Simulation summary

SevenNet-0 (machine-learned potential) gives Au8PdZn6 [R-3, #148] an arithmetic mean of the Voigt and Reuss shear moduli of 13.02 GPa, a Hill-averaged Young's modulus of 37.28 GPa, a C11 of 108.1 GPa, a C12 of 77.59 GPa, a C13 of 81.26 GPa and a C33 of 133.7 GPa.
r2SCAN+D3(BJ) predicts that Hf2Zr2S5Te3 [P1] has a density of states N(E) averaged over approximately E_F ± 0.4 eV of 0.185 states/eV per atom.
PBEsol predicts that Pt_Ag in AgCu4Tb [F-43m, #216] (1/4 substitution) has a lattice constant a of 7.003 Å, a mean distance between the dopant and its 16 nearest neighbours of 2.919 Å and a volumetric strain based on volume per atom of -0.945 %.
HSE06 gives the (110) CuInSn2 surface [P4/mmm, #123] (slab thickness = 6.8 Å) (remark: doubtful: it includes the strain energy of another functional's geometry) a γ_surf of 0.29 J m-2.
HISS+SOC gives the (11-20) AgScTe2 surface [R3m, #160] (slab thickness = 8.4 Å) an ionisation energy of 5.97 eV.
HSE06 predicts that the (11-20) AgAuBaMg surface [R3m, #160] (slab thickness = 4.7 Å) has a density of states N(E) averaged over approximately E_F ± 0.2 eV of 0.317 states/eV per atom.
HISS predicts that Ca2Cu4GaSi3 [P-4m2] has a density of states N(E) averaged over approximately E_F ± 0.4 eV of 0.327 states/eV per atom.
r²SCAN gives the (11-20) AgMg7Pd2 surface [P3m1, #156] (slab thickness = 4.6 Å) a work function of 3.56 eV.
HSE06 predicts that Sn substituting for As in AlAs [P42/mnm] (1 in 16) has a calculated largest energy gap near the Fermi level of 1.270 eV and a calculated E_gap (HOMO-LUMO) of 0.000 eV. As measured, undoped AlAs (F-43m) has a band gap of 2.16 eV (approximate).
HSE12+SOC gives the (110) Cr2MoW3 surface [P4/mmm, #123] (slab thickness = 8.6 Å) a density of states N(E) averaged over approximately E_F ± 0.2 eV of 0.488 states/eV per atom.
PBEsol predicts that the (100) Co2IrPt surface [P4/nmm, #129] (slab thickness = 3.7 Å) has a density of states N(E) averaged over approximately E_F ± 0.2 eV of 1.564 states/eV per atom, a spin polarisation of the electronic states near the Fermi level of -34.35 % and a largest local magnetic moment (spin contribution) of 1.970 μB.
PBEsol predicts that the (110) Cu4Pd5W surface [P4/mmm, #123] (slab thickness = 7.9 Å) has a work function of 4.97 eV.
HSE06 predicts that As_Sb in Al2PSb [I-42d, #122] (1/16 substitution) has a lattice constant a of 5.807 Å, a lattice parameter c of 11.53 Å, a mean distance between the dopant and its 4 nearest neighbours of 2.500 Å and a volumetric strain based on volume per atom of -0.740 %.
r2SCAN+D4 gives ThCl4 [I41/a] a volume per atom of 26.8 Å3/atom. Experiment gives ThCl4 (I41/amd) a volume of 26.88 Å³/atom (diffraction).
PET-OMat-S (machine-learned potential) predicts that the (001) Au5Cu6Pt surface [Immm, #71] (slab thickness = 17.7 Å) has a γ_surf of 1.18 J m-2.
r2SCAN+rVV10 gives Ni2AuCuSn4 [P-3m1] a density of states N(E) averaged over approximately E_F ± 0.2 eV of 0.403 states/eV per atom.